| crystal | space group | case | observed | functional | remark | result |
|---|---|---|---|---|---|---|
| bismuth iron sulfide (BiFeS3) | No. 160 | at a pressure of 2 GPa | - | PBEsol | - | electronic density of states near the Fermi level (within about 0.2 eV) 0.684 states/eV per atom; spin polarisation near the Fermi level -50.99 %; largest atomic spin magnetic moment 2.147 μB |
| ordered Mg0.5Cd0.25Zn0.25O | No. 6 | [001], [010] shear strain component = +3.38% | - | PET-MAD-S 1.6 (machine-learned potential) | - | elastic strain energy 1.526 meV atom⁻¹; shear component of the stress tensor 1.119 GPa |
| γ-nickel(II) orthosilicate | - | - | Ni2SiO4 (Pnma): ordered moment = 2.08 μB (for Ni, the larger of two sites' moments, at 2 K, by neutron diffraction, on a powder) | AM05 | - | largest atomic spin magnetic moment 1.545 μB |
| Al3Nb3N8 | Pm | - | - | rev-vdW-DF2 | doubtful: it includes the strain energy of another functional's geometry | heat of formation -1.1 eV atom⁻¹ |
| beryllium tantalum vanadium carbide (Be2TaVC2) | No. 187 | - | - | PBEsol | - | atomic volume 9 Å3/atom |
| gallium aluminum arsenide (Ga4Al3As7) | No. 8 | Cm ordering, 52% unlike pairs | - | r²SCAN | - | theoretical energy band gap 1.6 eV |
| SiGe | P63/mmc | - | - | revPBE | - | mean carrier speed at the Fermi energy 11.97 10⁵ m/s |
| diantimony trioxide | No. 227 | - | - | r2SCAN+D4 | - | me* 0.56 m_0 |